Calculated properties

crystal & space group & case & functional & remark & result & measured \\
\hline
Eu3Mg4Y & No. 123 & - & SevenNet-l3i5 (machine-learned potential) & - & lowest ω_opt(Γ) (< 0 if imaginary) 38.14 cm⁻¹ & - \\
GaNBr & No. 12 & - & HSE06 hybrid DFT & - & calculated lowest direct band-gap energy E_dir 3.303 eV; reciprocal of the direction-averaged inverse hole effective mass 0.566 m₀ & - \\
In3GaP2As2 & No. 38 & - & HSE06 hybrid DFT & - & atomic volume 25.6 A^3/atom & - \\
IrB2 (iridium diboride) & No. 59 & - & TPSS & - & 589 nm reflectivity 48.77 %; refractive index n (λ = 589 nm) 2.153; extinction coefficient κ (λ = 589 nm) 2.621; refractive index n (λ = 193 nm) 2.376; extinction coefficient κ (λ = 193 nm) 1.707 & - \\
Nb6NiGa & No. 200 & - & GGA-PBEsol & - & 589 nm reflectivity 65.95 %; refractive index n (λ = 589 nm) 3.099; extinction coefficient κ (λ = 589 nm) 4.428; refractive index n (λ = 193 nm) 1.452; extinction coefficient κ (λ = 193 nm) 2.803 & - \\
WMoS2Se2 & No. 187 & - & DFT-LDA & - & conduction-band effective mass 0.61 m₀ & - \\
L12 Fe3Pt & Pm-3m & spins 120° order & GGA-PBEsol & doubtful & electronic density of states near the Fermi level (within about 0.2 eV) 2.485 states/eV per atom; energy relative to the FM-initialized state 154.6 meV per Fe atom & - \\
LaAlGeN2O2 & No. 156 & - & r2SCAN meta-GGA & - & reciprocal of the direction-averaged inverse hole effective mass 1.460 m₀ & - \\
C14H10N4O4 & P-1 & at 0.5 GPa & HSE06+D3 & - & unit-cell parameter a 3.665 angstrom; lattice parameter b 7.466 angstrom; unit-cell parameter c 12.19 angstrom; ρ 1.532 g/cm^3; average distance from each atom to its closest neighbor 1.138 angstrom; minimum first-shell distance around H 1.050 angstrom & C14H10N4O4 (P-1): a = 3.684, b = 7.582, c = 12.451 Å (single crystal, 298 K, single-crystal X-ray diffraction, on the paper's own axes) \\
FeCo3Pd3 & No. 8 & - & GGA-PBEsol & - & atomic volume 12.5 A^3/atom & - \\
Cr2HfTaC2N2 & No. 12 & - & GGA-PBEsol & - & atomic volume 9.9 A^3/atom & - \\
Al6P3AsSb2 & No. 156 & - & GW (G₀W₀@HSE06) & - & calculated energy band gap 1.20 eV & - \\
Cd3MnS3Se & No. 38 & - & HSE06 hybrid DFT & - & reciprocal of the direction-averaged inverse hole effective mass 0.356 m₀; highest spin magnetic moment among all atomic sites 4.480 μ_B; 50th-percentile optical transition energy 6.754 eV & - \\
KBi2NbO6 & R3 & - & GGA-PBEsol & doubtful: two programs disagree under PBEsol & conduction-band effective mass 1.73 m₀ & - \\
TiPtSe2Te2 & No. 156 & - & rev-vdW-DF2 & - & heat of formation -0.62 eV/atom & - \\
AgAlGeO4 & I-4 & I-4 order with 33% unlike pairs & DFT-LDA & doubtful: it includes the strain energy of another functional's geometry & ΔE relative to the I-4 ordered structure (100% unlike pairs) 45.78 meV/atom & - \\